PBE+D3(BJ) predicts that a freestanding sheet of ordered W0.5Mo0.5Se2 in Pmma (thickness of 2 layers) has an electron affinity of 3.89 eV. SevenNet-0 (machine-learned potential) predicts that Al2GaP3O12 in C2 has a formation energy of -2.52 eV/atom. HSEsol gives GeSi11 in Pmm2 a calculated widest gap near the Fermi level of 1.090 eV and a calculated gap between filled and empty levels of 1.090 eV. GGA-PBEsol predicts that a neutral N vacancy in NaScNCl in R3m (52-atom cell) has a net spin moment of the cell of 1 μB and a largest spin moment on one atom of 0.084 μB. r2SCAN+D3(BJ) predicts that ordered In0.25Ga0.75Se0.75S0.25 in P3m1 has a calculated widest gap near the Fermi level of 1.119 eV and a calculated gap between filled and empty levels of 1.119 eV. GGA-PBEsol predicts that P substituting for S (P_S) (4-fold site) in dicesium trisulfide in Cc (1/18 substitution) has a substitution energy of 0.20 eV. GGA-PBEsol predicts that the MoMn(010) surface in Cmmm (4.2 Å thick film) has a surface energy of 2.93 J/m2. AM05 predicts that a freestanding sheet of In5GaSe6 has a calculated band gap of 1.59 eV. GGA-PBE gives Mg3Cd3SeS5 in P31m a volume of 25.1 Å³/atom. PBE+D3(BJ) gives a freestanding sheet of NbCoTe2 in P2_1/c (1 layer thick) a work function of 4.35 eV. GGA-PBEsol gives the (100) surface of TaWGe4 in Cmmm (7.1 Å film) a mean distance to the nearest neighbour of 2.626 Å, a distance between the film's outermost nuclei of 5.041 Å and a shortest distance between two atoms of 2.542 Å. r2SCAN meta-GGA predicts that the (100) surface of In3Al2As2Sb3 in Imm2 (4.4 Å film) has an electron affinity of 3.84 eV. GGA-PBEsol gives a neutral N vacancy defect (Vac_N) (site 3 of 8) in ordered Si0.5Ge2.5N4 in Pm (28-atom cell, μi = μi(pure element)) (remark: doubtful) a formation energy of 2.46 eV. When InNbO4 (P2/c) is measured, the volume is 11.96 Å³/atom (diffraction). MACE-MPA-0 (machine-learned potential) predicts that indium niobate in P2/c has a volume of 12.6 Å³/atom. GGA-PBE predicts that the LaRuSi3(100) surface in I4mm (8.5 Å thick film) has a surface energy of 1.25 J/m2. Experiment gives HgTe (F-43m) a formation enthalpy of -7.6 kcal/mol (298 K). GGA-PBEsol gives wurtzite mercury telluride (remark: doubtful) a formation energy of -0.16 eV/atom.